formula & space group & system & theory & remark & result & expt. \\
\hline
Ti3FeRh2 & P4/mmm & - & DFT (LDA) & - & ΔHf -0.7 eV per atom & - \\
double perovskite Ca2LaNbO6 & - & uniaxially strained by -1% along [001] & DFT-PBEsol & - & average volume per atom 14 Å3/atom & - \\
lanthanum vanadium carbide (La2V2C3) & C2/m & - & SevenNet-l3i5 (machine-learned potential) & - & G_Hill 30.67 GPa; polycrystalline Young's modulus (Hill) 83.93 GPa; Voigt-Reuss-Hill Poisson ratio ν_VRH 0.368; longitudinal wave velocity of the polycrystalline aggregate 4.920 km/s; polycrystalline transverse sound velocity 2.245 km/s; Debye temperature derived from elastic moduli 297.7 K & - \\
WIr5 & Amm2 & - & DFT-r2SCAN & - & ΔHf -0.2 eV per atom & - \\
CoGaAl2 & Cmcm & -2% biaxial strain in the (010) plane & DFT-PBEsol & - & average volume per atom 13 Å3/atom & - \\
strontium zinc silicide (Sr3Zn4Si2) & C2/m & under biaxial strain of +2.25% in the (001) plane & SevenNet-0 (machine-learned potential) & - & average volume per atom 26 Å3/atom & - \\
molybdenum germanide (Mo3Ge) & Pm-3m & - & MACE-MPA-0 (machine-learned potential) & - & average volume per atom 15 Å3/atom & - \\
Ti-Fe-Ir-Pt compound Ti8Fe6IrPt & I4/mmm & under biaxial strain of -2% in the (110) plane & r²SCAN+rVV10 & - & electronic DOS in a window of about ±0.4 eV centered on the Fermi energy 0.758 states/eV per atom & - \\
ZnHg4Se2Te3 & C2/m & - & OFR2 & doubtful: it includes the strain energy of another functional's geometry & ΔHf -0.1 eV per atom & - \\
2H-gold & - & - & DFT-r2SCAN & - & average volume per atom 18 Å3/atom & volume = 17.77 Å³/atom (diffraction) \\
Li2V2Se3S & P3m1 & - & DFT-HSE06 & - & calculated bandgap 0.6 eV & - \\
ordered W0.75Mo0.25N & Pmm2 & - & DFT-PBEsol & - & electronic DOS in a window of about ±0.4 eV centered on the Fermi energy 0.516 states/eV per atom; energy difference ΔE with respect to the Imm2 ordered configuration -0.553 meV/atom & - \\